Calculated properties

| formula | symmetry | system | lab value | theory | remark | result |
|---|---|---|---|---|---|---|
| CuZnH2 | P4/mmm | - | - | PET-OMAD-S (machine-learned potential) | - | elastic constant C11 128.0 GPa; elastic constant C12 133.0 GPa; elastic constant C13 53.49 GPa; elastic constant C33 204.1 GPa; elastic constant C44 -15.53 GPa |
| Mo2Nb2S7Se | No. 156 | - | - | PBE+D3(BJ) | - | theoretical band gap 0.00 eV |
| rutile germanium dioxide | - | - | highest zone-centre phonon 873 cm⁻¹ (rutile-type, 300 K, micro-Raman spectroscopy) | vdW-DF-cx | without LO-TO splitting | top optical phonon 806 cm⁻¹ |
| HfVO4 | Cmmm | on the lattice of TiVO4 | - | BLYP | - | theoretical band gap 0.00 eV |
| In4GaP4As | No. 8 | +2% isotropic strain within the (001) plane | - | GGA-PBEsol | - | volume 25.2 Å³ per atom |
| moncheite (platinum ditelluride) | - | - | - | PBE+D3(BJ) | - | density of states within about 0.2 eV of the Fermi level 0.438 states/eV per atom; shear modulus (Hill average) 42.58 GPa; Young's modulus (Hill average) 106.8 GPa; elastic constant C11 165.8 GPa; elastic constant C12 53.43 GPa; elastic constant C13 45.86 GPa |
| Fe2PtNi | No. 156 | - | - | SevenNet-0 (machine-learned potential) | - | volume 12.3 Å³ per atom |
| SnPtSe4 | - | sheet, in-plane uniaxial ε = +2.4%, ⊥ shortest lattice translation | - | GGA-PBE | - | electron affinity 4.63 eV |
| alpha-germanium telluride | No. 160 | +1.6% isotropic strain within the (0001) plane | unstrained GeTe (distorted rock salt, R3m): band gap 0.6 eV | HSE06@PBE | - | theoretical band gap 0.72 eV |
| Ni3Sn2Bi2 | No. 8 | - | - | optB86b-vdW | - | density of states within about 0.2 eV of the Fermi level 0.512 states/eV per atom |
| AgLiS | No. 62 | - | - | GGA-PBEsol | - | mean electron mass 0.35 electron masses |
| Na2PtH4 | No. 139 | - | - | GGA-PBE | - | theoretical smallest direct gap 2.159 eV |
| griceite (lithium fluoride) | - | under uniaxial strain of -0.8% in the [001] direction | unstrained LiF (NaCl structure, Fm-3m): static permittivity 9.27 | DFT-LDA | - | static permittivity 7.8 |
| Sr2SnGeF8 | No. 99 | - | - | rVV10 | - | energy of formation -3.19 eV per atom |
| pyrochlore lanthanum dititanate | No. 227 | under uniaxial strain of +1% in the [110] direction | - | GGA-PBEsol | - | energy relative to the unstrained cell 0.924 meV/atom; uniaxial stress, positive in tension 2.379 GPa |
| cubic gallium nitride | - | -2.4% isotropic strain within the (110) plane | unstrained GaN (F-43m): highest zone-centre phonon 552 cm⁻¹ | PW91 | without LO-TO splitting | top optical phonon 597 cm⁻¹ |
| MgMn2V2O8 | No. 38 | - | - | r2SCAN meta-GGA | - | largest spin moment on one atom 4.490 μB |
| Zn2SnGeO6 | R3 | - | - | revPBE+D3(BJ) | doubtful | hole mass (harmonic mean over directions) 2.667 m_e |
| hcp iridium | - | - | - | GGA-PBE | - | elastic constant C13 235.8 GPa; elastic constant C33 623.4 GPa; elastic constant C44 101.5 GPa |
| ordered Ge0.75Si0.25 | No. 12 | -1.6% isotropic strain within the (100) plane | - | PET-OMAD-S (machine-learned potential) | - | lowest optical phonon at the zone centre (negative if imaginary) 75.43 cm⁻¹ |
| Ca2MnP2O9 | No. 15 | - | - | PBE+U | - | net moment 0.21 μB per atom |
| TiNbRu2 | No. 225 | - | - | PET-MAD-S 1.6 (machine-learned potential) | - | bulk modulus 169 GPa |
| cubic gallium antimonide | - | under 4 GPa | GaSb (F-43m) at ambient pressure: shear modulus 34.2 GPa (isotropic average of measured elastic constants), C11 88.5 GPa (single crystal, 298 K, adiabatic), C12 40.33 GPa (single crystal, 293 K, ultrasonic), C44 44.8 GPa (single crystal, 298 K, adiabatic); GaSb (cubic, F-43m) at ambient pressure: Young's modulus 76 GPa (298 K) | GGA-PBEsol | - | shear modulus (Hill average) 33.22 GPa; Young's modulus (Hill average) 86.16 GPa; elastic constant C11 100.6 GPa; elastic constant C12 55.73 GPa; elastic constant C44 43.22 GPa |
| CaCu5-type YCo5 | - | under uniaxial strain of -2.25% in the [0001] direction | unstrained YCo5 (P6/mmm): volume 14.06 Å³/atom (diffraction) | GGA-PBEsol | - | volume 13.0 Å³ per atom |
| ordered Ta0.5Nb0.5W | No. 47 | - | - | GGA-PBEsol | - | lowest optical phonon at the zone centre (negative if imaginary) 143.4 cm⁻¹ |
| CdHgTe2 | R3m | - | - | Stillinger-Weber (force field) | - | bulk modulus 42 GPa |
| NiSi (nickel monosilicide) | No. 59 | +2.4% isotropic strain within the (100) plane | - | GGA-PBEsol | - | longest distance from Si to its first shell of neighbours 2.399 Å; strain normal to the (100) plane -3.755 % |
| ordered Sb2Se0.75Te0.25 | No. 156 | - | - | LDA (VWN) | doubtful | density of states within about 0.4 eV of the Fermi level 0.453 states/eV per atom |
| B2AlAsSb2 | No. 156 | - | - | r2SCAN meta-GGA | - | energy of formation 0.07 eV per atom |
| 1T-TiSe2 | P-3m1 | -1.5% biaxial strain in the (0001) plane | - | r2SCAN meta-GGA | - | density of states within about 0.2 eV of the Fermi level 0.261 states/eV per atom; mean Fermi velocity 4.317 10⁵ m/s |
| Sr3NbTi2O9 | No. 123 | -1.5% isotropic strain within the (001) plane | - | MACE-MPA-0 (machine-learned potential) | - | volume 12.5 Å³ per atom |
| B1 sodium chloride | - | lattice parameters set to AgCl values | NaCl (Fm-3m): highest zone-centre phonon 164 cm⁻¹ (film, far-infrared transmission) | GGA-PBEsol | without LO-TO splitting | top optical phonon 206 cm⁻¹ |